orthorhombic Ca2CuO3 in Immm, No. 71 by B3LYP → computed band gap Eg 3.32 eV [measured: band gap 1.7 eV (electron spectroscopy)]
rhombohedral RbClO3 in R3m, No. 160 by r²SCAN → highest zone-center phonon frequency with LO-TO splitting 1021 cm-1
Fe3Al in Fm-3m by MS2 (remark: in its own antiferromagnetic order) → magnetic moment per atom 0.00 Bohr magnetons per atom [measured: saturation moment per atom 1.3 μB]
Pt2B in P63/mmc by MS2 → magnetic moment per atom 0.00 Bohr magnetons per atom
zircon-type YbPO4 by BLYP → mean atomic volume 12.4 Å3/atom [measured: volume 11.52 Å³/atom (diffraction)]
rhombohedral CoTiO3 in R-3, No. 148 by LDA (remark: without LO-TO splitting) → highest Γ-point phonon frequency 617 cm-1 [measured: highest zone-centre phonon 693 cm⁻¹ (ilmenite, single crystal, 300 K, polarized Raman scattering)]
chalcopyrite-type ZnGeP2, structure relaxed at the r²SCAN level by HISS → computed direct gap Eg^dir 2.32 eV [measured: smallest direct gap 2.39 eV (300 K, reflectance spectra)]
defect chalcopyrite HgIn2Te4 in I-4, No. 82, at the r2SCAN+rVV10 geometry by G0W0@r2SCAN, plus r2SCAN's shift by spin-orbit coupling → computed direct gap Eg^dir 1.18 eV [measured: band gap 0.86 eV (defect chalcopyrite, 298 K, structure assignment uncertain)]
monoclinic NiWO4 by optB86b-vdW (remark: in its own antiferromagnetic order) → magnetic moment per atom 0.00 Bohr magnetons per atom
hexagonal close-packed Tc by AM05 → longitudinal sound velocity 6.74 km/s, shear-wave speed 3.60 km/s, Debye temperature θD 497 K [measured: longitudinal speed of sound 6220 m/s, or 6.22 km/s (hcp, polycrystal, 298 K), transverse speed of sound 3270 m/s (hcp, polycrystal, 298 K), Debye temperature 411 K (A3)]
cubic GdRh2 in Fd-3m, No. 227 by r²SCAN → lattice parameter a 7.536 angstrom [measured: a = 7.525 Å (MgCu2 type)]
Heusler LiPd2Ge in Fm-3m by revPBE+D3 → mean atomic volume 13.1 Å3/atom
CsCl-type ScAg by AM05 → mean atomic volume 19.4 Å3/atom [measured: volume 19.86 Å³/atom (diffraction)]
GdRu2 in P63/mmc by r2SCAN0 → mean atomic volume 18.0 Å3/atom
clinopyroxene LiCrGe2O6 in P2_1/c, No. 14 by r2SCAN+rVV10 → computed band gap Eg 3.07 eV
NaMnF3 in Pnma by HSEsol → isotropic shear modulus 29.7 GPa, polycrystalline elastic modulus E 77.7 GPa, Poisson's ratio of a randomly oriented polycrystal 0.311, single-crystal elastic constant C11 127 GPa, single-crystal elastic constant C12 44.5 GPa, single-crystal elastic constant C13 56.1 GPa
CdI2-type VCl2 in P-3m1 by optB86b-vdW → E_f -1.38 eV/atom [measured: formation enthalpy -452 kJ/mol (298 K)]
triclinic KSbSe2 in P-1, No. 2, at the r2SCAN+rVV10 geometry by HSE → computed band gap Eg 2.09 eV
triclinic NbI5 in P-1, No. 2 by r2SCAN0 → computed band gap Eg 2.39 eV [measured: NbI5 (phase not stated): band gap 1.0 eV]
MnP-type PdGe by AM05 → E_f -0.51 eV/atom
α-TeO2 in P41212, on the r2SCAN structure by LC-ωPBE → computed direct gap Eg^dir 9.27 eV [measured: smallest direct gap 3.79 eV (alpha-TeO2 (paratellurite), powder, diffuse reflectance spectroscopy)]
double perovskite Ca2AlTaO6 by GGA-PBE → electronic contribution to the dielectric constant 4.31
marcasite-type OsSb2 by HSE06, corrected for spin-orbit coupling → computed band gap Eg 0.93 eV [measured: band gap 0.2 eV]
zircon-type LuVO4 in I4_1/amd, No. 141 by PET-MAD, harmonic, on a structure that the potential relaxed and DFT didn't (remark: without LO-TO splitting) → highest Γ-point phonon frequency 886 cm-1 [measured: highest zone-centre phonon 900 cm⁻¹ (single crystal, polarized micro-Raman spectroscopy)]
hexagonal graphite (C) by BEEF-vdW → mean atomic volume 9.7 Å3/atom [measured: volume 8.82 Å³/atom (diffraction)]
cubic YB6 in Pm-3m, No. 221 by vdW-DF2 → bulk modulus K 165 GPa [measured: bulk modulus 165.9 GPa (cubic CaB6-type, 300 K, synchrotron X-ray diffraction in diamond anvil cell)]
Cr2AlC MAX phase by GGA-PBE → single-crystal elastic constant C33 355 GPa, single-crystal elastic constant C44 129 GPa, single-crystal elastic constant C66 139 GPa
orthorhombic BiTaO4 in Pnna, No. 52 by revTPSS → E_f -2.22 eV/atom
fluorite-type AuGa2 by BEEF-vdW → lattice parameter a 6.325 angstrom [measured: a = 6.076 Å (C1)]
monoclinic Ca4PrO(BO3)3 in Cm, No. 8 by LDA (remark: of the electrons alone, at long wavelengths) → refractive index 1.82, optical anisotropy Δn 0.0387
T′-Nd2CuO4 in I4/mmm by RPBE (remark: 4f moments left out) → local spin moment on Cu 0.00 μ_B [measured: ordered moment 0.46 μB (for Cu, 80 K, neutron powder diffraction)]
Bi2O2Se in I4/mmm by vdW-DF3-opt2 → lattice parameter a 3.902 angstrom, cell parameter along the c axis 12.265 angstrom [measured: a = 3.88, c = 12.16 Å (tetragonal layered)]